First-principles data

MgCuYSeS2 in Cmcm, no. 63; HSE06; calculated energy band gap 2.0 eV
MnFeNi4Ga2 in R-3m; r²SCAN; ΔHf -0.3 eV/atom
LiBaPO4 (lithium barium orthophosphate) in P63, no. 173; r²SCAN; net magnetization 0.0 Bohr magnetons per atom
LaAsTe in Pnma, no. 62; PBE; ρ 6.55 g/cc; E_hull (compound itself excluded from the hull) -57 meV/atom; crystal binding energy relative to isolated atoms 4.51 eV/atom
KTeF5 (potassium pentafluorotellurate(IV)) in Pbcm, no. 57; r²SCAN; ρ 3.58 g/cc; E_hull (compound itself excluded from the hull) -42 meV/atom; crystal binding energy relative to isolated atoms 3.65 eV/atom [expt.: density 3.55 g/cm³ (pycnometry in perfluorotetralin)]
Co3YSi2 in P6/mmm, no. 191; r²SCAN; ΔHf -0.6 eV/atom
RbC4PO3 in P1, no. 1; r2SCAN+rVV10; ΔHf -1.4 eV/atom
CdAl2Se4 (cadmium aluminum selenide) in Amm2, no. 38; HSEsol; calculated smallest direct band-gap energy Eg,dir 1.72 eV; ρ 4.49 g/cc [expt.: CdAl2Se4 (I-4): optical gap 2.95 eV (assuming a direct transition, at room temperature, by optical transmittance and reflectance, on a single crystal); CdAl2Se4 (tetragonal, chalcopyrite type, I-4): density 4.54 g/cm³ (calculated from X-ray cell)]